Calculated properties

Task: estimate the RPBE result for rock-salt potassium fluoride.
Answer: shear modulus of a randomly oriented polycrystal 14.0 GPa, polycrystalline elastic modulus E 35.0 GPa, ν_iso 0.245, elastic modulus C11 43.3 GPa, elastic modulus C12 12.6 GPa and elastic modulus C13 12.6 GPa
When it is measured, the shear modulus is 16.7 GPa (isotropic average of measured elastic constants), the Young's modulus is 41 GPa, the Poisson's ratio is 0.283 (rock salt, 300 K, Hill average of single-crystal constants, ultrasonic pulse), the C11 is 65.6 GPa (NaCl structure, single crystal, 298 K, adiabatic, ultrasonic) and the C12 is 14.6 GPa (NaCl type, single crystal, 298 K).

Q: What does r²SCANh give for cubic tricobalt tetraoxide?
A: The shear modulus of a randomly oriented polycrystal is 93.2 GPa, the polycrystalline elastic modulus E is 246 GPa, the ν_iso is 0.323, the elastic modulus C11 is 318 GPa, the elastic modulus C12 is 188 GPa and the elastic modulus C13 is 188 GPa.
As measured, it has a shear modulus of 83.7 GPa (polycrystal, 295 K, resonant ultrasound spectroscopy), a Young's modulus of 219 GPa (polycrystal, 295 K, resonant ultrasound spectroscopy) and a Poisson's ratio of 0.308 (polycrystal, 295 K, resonant ultrasound spectroscopy).

Q: What does revTPSS give for HoPO4 in I41/amd?
A: The shear modulus of a randomly oriented polycrystal is 64.2 GPa, the polycrystalline elastic modulus E is 168 GPa, the ν_iso is 0.308, the elastic modulus C11 is 270 GPa, the elastic modulus C12 is 29.3 GPa and the elastic modulus C13 is 97.1 GPa.
In the lab, it shows a Young's modulus of 170 GPa (polycrystal, 98% dense) and a Poisson's ratio of 0.299 (polycrystal, 98% dense).

Task: estimate the RPBE result for orthorhombic zirconium disilicide in Cmcm, #63.
Answer: shear modulus of a randomly oriented polycrystal 91.5 GPa, polycrystalline elastic modulus E 219 GPa, ν_iso 0.197, elastic modulus C11 226 GPa, elastic modulus C12 72.5 GPa and elastic modulus C13 83.1 GPa
Experimentally, it has a Young's modulus of 259.97 GPa and a Poisson's ratio of 0.22.

Q: What does RPBE give for cubic Y2O3 in Ia-3?
A: The shear modulus of a randomly oriented polycrystal is 60.7 GPa, the polycrystalline elastic modulus E is 157 GPa, the ν_iso is 0.296, the elastic modulus C11 is 199 GPa, the elastic modulus C12 is 93.1 GPa and the elastic modulus C13 is 93.1 GPa.
Experiment gives it a shear modulus of 67 GPa, a Young's modulus of 176.2 GPa (polycrystal, 99.99% dense, ultrasonic pulse-echo), a Poisson's ratio of 0.292 (cubic, polycrystal, 298 K, resonance), a C11 of 223.6 GPa (single crystal, 295 K, Brillouin spectroscopy) and a C12 of 101 GPa (cubic, single crystal, 298 K).

Q: What does PBEsol give for cubic strontium metagermanate?
A: The shear modulus of a randomly oriented polycrystal is 128 GPa, the polycrystalline elastic modulus E is 311 GPa, the ν_iso is 0.213, the elastic modulus C11 is 317 GPa, the elastic modulus C12 is 112 GPa and the elastic modulus C13 is 112 GPa.

Q: What does r²SCANh give for O'3-NaNiO2 in C2/m?
A: The shear modulus of a randomly oriented polycrystal is 86.2 GPa, the polycrystalline elastic modulus E is 213 GPa, the ν_iso is 0.236, the elastic modulus C11 is 229 GPa, the elastic modulus C12 is 77.9 GPa and the elastic modulus C13 is 61.8 GPa.

Task: estimate the SCAN result for cubic Laves phase lanthanum dialuminide in Fd-3m, #227.
Answer: shear modulus of a randomly oriented polycrystal 46.5 GPa, polycrystalline elastic modulus E 114 GPa, ν_iso 0.228, elastic modulus C11 146 GPa, elastic modulus C12 31.8 GPa and elastic modulus C13 31.8 GPa
As measured, LaAl2 (Fd-3m) has a C11 of 144 GPa.

Q: What does revTPSS give for D88 pentatitanium trisilicide?
A: The shear modulus of a randomly oriented polycrystal is 104 GPa, the polycrystalline elastic modulus E is 253 GPa, the ν_iso is 0.221, the elastic modulus C11 is 306 GPa, the elastic modulus C12 is 119 GPa and the elastic modulus C13 is 55.9 GPa.
In experiments on it, the shear modulus is 96 GPa (single crystal, Hill average of elastic constants measured by resonance), the Young's modulus is 225 GPa (Mn5Si3 type), the Poisson's ratio is 0.22 (hexagonal D88 (Mn5Si3 type), single crystal, derived from measured single-crystal elastic constants), the C11 is 285 GPa (hexagonal Ti5Si3, 298 K), the C12 is 106 GPa (single crystal, rectangular parallelepiped resonance) and the C13 is 53.4 GPa (single crystal, rectangular parallelepiped resonance).

Task: estimate the PBE+D3 result for monoclinic Mn2Al3Si3O11(OH)3 in P2_1/m, #11 (remark: D3 may have made this false).
Answer: shear modulus of a randomly oriented polycrystal 77.6 GPa, polycrystalline elastic modulus E 196 GPa, ν_iso 0.262, elastic modulus C11 218 GPa, elastic modulus C12 89.9 GPa and elastic modulus C13 81.8 GPa

Task: estimate the PBEsol result for half-Heusler hafnium nickel stannide in F-43m, #216.
Answer: shear modulus of a randomly oriented polycrystal 84.4 GPa, polycrystalline elastic modulus E 211 GPa, ν_iso 0.249, elastic modulus C11 264 GPa, elastic modulus C12 78.1 GPa and elastic modulus C13 78.1 GPa
Experimentally, it has a shear modulus of 65.9 GPa (half-Heusler, isotropic polycrystal, printed as c44, RUS), a Young's modulus of 161.1 GPa (half-Heusler, polycrystal, hot-pressed, RUS) and a Poisson's ratio of 0.223 (half-Heusler, polycrystal, RUS).

Task: estimate the rVV10 result for Bi4Si3O12 in I-43d.
Answer: shear modulus of a randomly oriented polycrystal 51.6 GPa, polycrystalline elastic modulus E 124 GPa, ν_iso 0.201, elastic modulus C11 146 GPa, elastic modulus C12 30.8 GPa and elastic modulus C13 30.8 GPa

Q: What does vdW-DF2 give for Ti3GeC2 in P63/mmc?
A: The shear modulus of a randomly oriented polycrystal is 106 GPa, the polycrystalline elastic modulus E is 258 GPa, the ν_iso is 0.212, the elastic modulus C11 is 304 GPa, the elastic modulus C12 is 80.3 GPa and the elastic modulus C13 is 74.2 GPa.
Measurements on it find a shear modulus of 142 GPa (300 K, ultrasonic pulse echo), a Young's modulus of 347 GPa (polycrystal, 298 K, resonant ultrasound spectroscopy) and a Poisson's ratio of 0.19 (300 K, ultrasonic pulse echo).

Task: estimate the revPBE result for bixbyite In2O3 in Ia-3.
Answer: shear modulus of a randomly oriented polycrystal 55.1 GPa, polycrystalline elastic modulus E 145 GPa, ν_iso 0.319, elastic modulus C11 211 GPa, elastic modulus C12 95.3 GPa and elastic modulus C13 95.3 GPa
Experiment gives In2O3 (phase not stated) a Young's modulus of 160.03 GPa (film, 298 K, crystallised by plasma bombardment at -800 V bias, on glass, 30 nm indentation depth, nanoindentation).

Task: estimate the vdW-DF3-opt2 result for rock-salt lanthanum monotelluride in Fm-3m, #225.
Answer: shear modulus of a randomly oriented polycrystal 23.0 GPa, polycrystalline elastic modulus E 61.2 GPa, ν_iso 0.330, elastic modulus C11 157 GPa, elastic modulus C12 11.3 GPa and elastic modulus C13 11.3 GPa

Q: What does rev-vdW-DF2 give for chalcopyrite zinc tin diarsenide?
A: The shear modulus of a randomly oriented polycrystal is 30.6 GPa, the polycrystalline elastic modulus E is 77.6 GPa, the ν_iso is 0.267, the elastic modulus C11 is 81.6 GPa, the elastic modulus C12 is 42.4 GPa and the elastic modulus C13 is 41.8 GPa.
Experiment gives it a Young's modulus of 97.7 GPa.

Task: estimate the vdW-DF3-opt2 result for α-NiS in P63/mmc.
Answer: shear modulus of a randomly oriented polycrystal 19.2 GPa, polycrystalline elastic modulus E 55.2 GPa, ν_iso 0.437, elastic modulus C11 185 GPa, elastic modulus C12 146 GPa and elastic modulus C13 106 GPa

Task: estimate the r²SCAN+D3 result for PbF2 in Fm-3m.
Answer: shear modulus of a randomly oriented polycrystal 24.8 GPa, polycrystalline elastic modulus E 67.3 GPa, ν_iso 0.358, elastic modulus C11 115 GPa, elastic modulus C12 61.2 GPa and elastic modulus C13 61.2 GPa
Experiment gives PbF2 (Fm-3m) a shear modulus of 22.43 GPa (fluorite, single crystal, 298 K, Hill average of single-crystal constants, resonance), a Young's modulus of 60.6 GPa (β), a Poisson's ratio of 0.333 (fluorite, 300 K, Hill average of single-crystal elastic constants, ultrasonic pulse), a C11 of 91 GPa (cubic) and a C12 of 47.1 GPa (at room temperature).

Task: estimate the r²SCANh result for Ca2CuO3 in Immm.
Answer: shear modulus of a randomly oriented polycrystal 73.0 GPa, polycrystalline elastic modulus E 184 GPa, ν_iso 0.260, elastic modulus C11 197 GPa, elastic modulus C12 39.7 GPa and elastic modulus C13 48.6 GPa

Q: What does revTPSS give for rutile zinc(II) fluoride in P4_2/mnm, #136?
A: The shear modulus of a randomly oriented polycrystal is 36.5 GPa, the polycrystalline elastic modulus E is 98.4 GPa, the ν_iso is 0.348, the elastic modulus C11 is 126 GPa, the elastic modulus C12 is 92.4 GPa and the elastic modulus C13 is 90.1 GPa.
As measured, it has a shear modulus of 39.33 GPa (rutile, 298 K, Hill average of single-crystal constants, ultrasonic pulse), a Poisson's ratio of 0.341 (rutile, 298 K, Hill average of single-crystal constants, ultrasonic pulse), a C11 of 125.5 GPa, a C12 of 91.8 GPa and a C13 of 83 GPa.

Q: What does r2SCAN give for chalcopyrite ZnGeAs2 in I-42d?
A: The shear modulus of a randomly oriented polycrystal is 44.0 GPa, the polycrystalline elastic modulus E is 109 GPa, the ν_iso is 0.240, the elastic modulus C11 is 110 GPa, the elastic modulus C12 is 49.1 GPa and the elastic modulus C13 is 50.0 GPa.

Q: What does r²SCAN+rVV10 give for antifluorite diberyllium boride?
A: The shear modulus of a randomly oriented polycrystal is 120 GPa, the polycrystalline elastic modulus E is 283 GPa, the ν_iso is 0.182, the elastic modulus C11 is 271 GPa, the elastic modulus C12 is 87.1 GPa and the elastic modulus C13 is 87.1 GPa.
Experiment gives it a shear modulus of 123 GPa (ceramic, ultrasonic velocity).

Task: estimate the LDA result for hexagonal ReB2 in P63/mmc.
Answer: shear modulus of a randomly oriented polycrystal 294 GPa, polycrystalline elastic modulus E 696 GPa, ν_iso 0.186, elastic modulus C11 686 GPa, elastic modulus C12 177 GPa and elastic modulus C13 140 GPa
When it is measured, the shear modulus is 276 GPa (polycrystal, 300 K, resonant ultrasound spectroscopy), the Young's modulus is 661 GPa (hexagonal ReB2 type, 295 K, resonant ultrasound spectroscopy), the Poisson's ratio is 0.163 (polycrystal, 300 K, resonant ultrasound spectroscopy), the C11 is 674 GPa (hexagonal ReB2 type, 295 K, resonant ultrasound spectroscopy), the C12 is 192 GPa (hexagonal ReB2 type, 295 K, resonant ultrasound spectroscopy) and the C13 is 185 GPa (295 K, resonant ultrasound spectroscopy).

Task: estimate the rVV10 result for B2 YMg in Pm-3m.
Answer: shear modulus of a randomly oriented polycrystal 21.4 GPa, polycrystalline elastic modulus E 54.9 GPa, ν_iso 0.285, elastic modulus C11 53.6 GPa, elastic modulus C12 36.9 GPa and elastic modulus C13 36.9 GPa
In the lab, it shows a shear modulus of 26.8 GPa (Voigt average from measured stiffnesses), a C11 of 53.3 GPa and a C12 of 36.4 GPa.